DFT results

compound & space group & method & result & lab value \\
\hline
hexagonal FeGe & P6/mmm & DFT (PBEsol) & volume 13.8 Å³/atom & FeGe (P213): volume 12.89 Å³/atom (diffraction) \\
Bi$_{2}$CaO$_{6}$ & No. 162 & LAK & volume 14.9 Å³/atom & - \\
Ca$_{6}$OSc$_{2}$ & No. 225 & PET-OMat-S (machine-learned potential) & volume 30.9 Å³/atom & - \\
B$_{2}$O$_{7}$Pb$_{2}$Si & No. 113 & r2SCAN meta-GGA & hole mass (harmonic mean over directions) 1.836 m_e & - \\